InGa2Al2N5 (I4mm), (110) surface, 8.6 Å film
functional: DFT (PBEsol)
calculated lowest direct bandgap: 1.102 eV

CsAlSe2 (Ama2)
functional: DFT (PBEsol)
calculated lowest direct bandgap: 2.810 eV

Li$_{6}$UO$_{6}$ (R$\bar{3}$m), (10$\bar{1}$1) surface, 5.2 Å film
functional: HISS+SOC
calculated lowest direct bandgap: 4.823 eV

HfSn$_{4}$S$_{9}$Se (Cm)
functional: HSEsol
calculated lowest direct bandgap: 1.662 eV

CdI$_{2}$ (P$\bar{3}$m1), 2D slab, 3 layers
functional: r2SCAN+D3(BJ)
calculated lowest direct bandgap: 2.922 eV
measured: CdI2 (P63mc): smallest direct gap 3.8 eV (at an unstated temperature, by optical reflectivity, on a single crystal)

Ca6Sn2O (P-3m1), (10-10) surface, 11.9 Å film
functional: HISS
calculated lowest direct bandgap: 0.635 eV

monoclinic Ga2SSeTe (No. 8), (010)-oriented surface, film 5.8 angstroms in thickness
functional: HISS
calculated lowest direct bandgap: 2.995 eV

LaHBr$_{2}$ (P6$_{3}$/mmc)
functional: HSE06+D3
calculated lowest direct bandgap: 5.028 eV

Rb$_{2}$PtAs$_{2}$ (Cmcm)
functional: hybrid DFT (HSE06)
calculated lowest direct bandgap: 1.334 eV

Pb$_{6}$Se$_{5}$ (C2/m), (010) surface, 6.3 Å film
functional: HISS
calculated lowest direct bandgap: 0.247 eV

A-La$_{2}$O$_{3}$, (10$\bar{1}$1) surface, 11.8 Å film
functional: DFT-LDA
calculated lowest direct bandgap: 1.393 eV
measured: La2O3 (C-form, Ia-3): optical gap 5.6 eV (film, onset of strong absorption, UV absorption edge)

Sr3In2P4 (Pnnm), (001) surface, 4.3 Å film
functional: DFT (PBEsol)
calculated lowest direct bandgap: 0.945 eV

SrZnO$_{2}$ (Pnma), (100) surface, 5.8 Å film
functional: hybrid DFT (HSE06)
remark: doubtful: the cells may differ in a second way, such as a distortion that only some of them made, so their differences needn't come from the stated change
calculated lowest direct bandgap: 2.982 eV
measured: SrZnO2 (Pnma): band gap 3.95 eV (nanostructure, optical absorption edge)

La$_{2}$Ni$_{2}$O$_{5}$ (P4$_{2}$/m), (110) surface, 9.3 Å film
functional: HISS+SOC
calculated lowest direct bandgap: 2.778 eV

Ga$_{4}$N$_{3}$As (Cm), (010) surface, 6.7 Å film
functional: HSEsol
calculated lowest direct bandgap: 1.910 eV

ordered Mg$_{0.5}$Zn$_{0.5}$Se (Pna2$_{1}$), (100) surface, 10.6 Å film
functional: GAM
calculated lowest direct bandgap: 2.269 eV